Computed values

1. C8H10S2 (space group P1, no. 1): r²SCAN+D4 volume per atom 10.3 Å^3/atom
2. FeWCl5 (space group C2/m, no. 12): r²SCAN+U volume per atom 24.9 Å^3/atom; vs experiment: FeWCl5 (C2/c): volume 22.21 Å³/atom (298 K, diffraction)
3. ordered W0.5Mo0.5O2 (space group Cmmm, no. 65): r²SCAN+U volume per atom 11.8 Å^3/atom
4. Ti8O (space group P-3m1, no. 164): DFT-PBE volume per atom 15.7 Å^3/atom
5. Ba2BiF (space group R-3m): DFT-r2SCAN volume per atom 34.0 Å^3/atom
6. La2YCl9 (space group P63, no. 173): DFT-HSE06 volume per atom 32.5 Å^3/atom
7. TaNbO5 (space group Cc, no. 9): r²SCAN+rVV10 volume per atom 11.8 Å^3/atom
8. ScHf2Hg2 (space group I4/mmm, no. 139): DFT-r2SCAN volume per atom 21.4 Å^3/atom